* normal spinel MgIn2O4: GGA-PBEsol static permittivity 9.4
* SiO2 (I41/amd): PBEsol+U volume 8.6 Å³ per atom [experimental value: SiO2 (P3221): volume = 12.56 Å³/atom (diffraction)]
* double perovskite Cs2CuBiCl6: GGA-PBEsol energy of formation -1.38 eV per atom
* cubic NaLuPd6O8 (Pm-3): GGA-PBE volume 12.3 Å³ per atom
* HfSnO4 (P-4m2): r²SCAN energy of formation -2.83 eV per atom
* tetragonal TlReS4 (I41/amd): SevenNet-0 (machine-learned potential) (remark: doubtful: it relaxed to a cell whose proportions differ from the given one's by over 8%) lowest optical phonon at the zone centre (negative if imaginary) -76.66 cm⁻¹
* SnGeSi2O8 (Cmm2): r²SCAN mean electron mass 0.33 electron masses
* rhombohedral ScIn2GaO6 (R3), [11-20] axis strained by -2.4%, remaining dimensions unchanged: HSE calculated smallest direct gap 4.585 eV
* monoclinic SiC3O8 (C2): SevenNet-l3i5+D3(BJ) (machine-learned potential) volume 8.9 Å³ per atom
* tetragonal Li2Sn5 (P4/mbm): AM05 energy of formation -0.23 eV per atom
* cinnabar (HgS) (P3221): GW (G0W0@PBE) calculated band gap 2.05 eV [experimental value: band gap = 2.0 eV]
* boron carbide (B13C2): PET-OMAD-S (machine-learned potential) (remark: without LO-TO splitting) top optical phonon 1532 cm⁻¹
* fcc Ni: WC net moment 0.65 μB per atom [experimental value: saturation moment per atom = 0.604 μB (fcc)]
* rhombohedral InAlPAs (R3m), +2% equibiaxial strain in (10-10), other strain components zero: GGA-PBEsol mean distance to the nearest neighbour 2.502 Å, shortest distance from As to its first shell of neighbours 2.485 Å, longest distance from As to its first shell of neighbours 2.598 Å
* 4H-Si (P63/mmc): Tersoff (force field) shear modulus (Hill average) 51.87 GPa, Young's modulus (Hill average) 132.2 GPa, elastic constant C11 172.1 GPa, elastic constant C12 69.52 GPa, elastic constant C13 51.81 GPa, elastic constant C33 189.8 GPa [experimental value: Si (Fd-3m): shear modulus = 64 GPa (300 K); Si (phase not stated): Young's modulus = 165 GPa (melt-infiltrated phase in composite matrix, nanoindentation)]
* delafossite CuYO2 (R-3m): vdW-DF-cx (remark: doubtful) mean electron mass 0.67 electron masses
* zincite (ZnO), -3% equibiaxial strain in (0001): Tersoff (force field) energy relative to the unstrained cell 15.21 meV/atom, mean in-plane stress, positive in tension -6.824 GPa
* GeSiCSn (Cm), at 5 GPa: r²SCAN lattice constant a 12.99 Å, lattice constant b 3.079 Å, lattice constant c 6.997 Å, density 5.624 g/cm³, mean distance to the nearest neighbour 2.070 Å, shortest distance from Ge to its first shell of neighbours 2.374 Å
* trigonal Ni5Te8 (P-3m1): GGA-PBEsol (remark: doubtful: it includes the strain energy of another functional's geometry) energy of formation -0.25 eV per atom
* Na2TeCl3Br3 (R3m): LDA calculated smallest direct gap 2.330 eV
* cubic Y4NiCd (F-43m): GGA-PBE lattice constant a 13.54 Å [experimental value: a = 13.56 Å (Guinier powder X-ray diffraction)]
* tetragonal VMoZn6 (P4/mmm): GGA-PBEsol density of states within about 0.2 eV of the Fermi level 0.306 states/eV per atom
* orthorhombic Ag2CuAl2 (Immm), +0.5% equibiaxial strain in (001): GGA-PBE longest distance from Al to its first shell of neighbours 2.996 Å, strain normal to the (001) plane -0.334 %
* orthorhombic MoPt2Si3 (Pmc21): r²SCAN volume 14.7 Å³ per atom [experimental value: volume = 14.57 Å³/atom (293 K, diffraction)]
* alpha-Si3N4 (P31c), +1.6% equibiaxial strain in (0001): vdW-DF-cx mean electron mass 0.70 electron masses [experimental value: Si3N4 (amorphous): electron mass = 0.5 m_e (film, approximate value)]
* WSe2, two-dimensional (2D) nanosheet: GGA-PBE calculated band gap 1.55 eV
* MgHg3ZnTe5 (Imm2), +0.75% biaxial strain in the (100) plane: GGA-PBEsol energy relative to the unstrained cell 0.761 meV/atom, mean in-plane stress, positive in tension 0.499 GPa
* orthorhombic NaYZr2O6 (Pmm2), using the NaLaZr2O6 cell parameters: r²SCAN calculated smallest direct gap 4.337 eV
* tetragonal MoOsHgZn (P4mm), at a pressure of 8 GPa: GGA-PBE density of states within about 0.2 eV of the Fermi level 0.722 states/eV per atom, mean Fermi velocity 4.584 10⁵ m/s
* tetragonal TiNiSi2 (P4/mmm), -2% equibiaxial strain in (001): GGA-PBEsol strain normal to the (001) plane 1.693 %
* monoclinic ordered Ta0.5Nb0.5Al2 (P2): GGA-PBE volume 16.9 Å³ per atom
* trigonal Ru3IrCo3 (P3m1), -1% strain applied along the [0001] axis: GGA-PBE net moment 0.63 μB per atom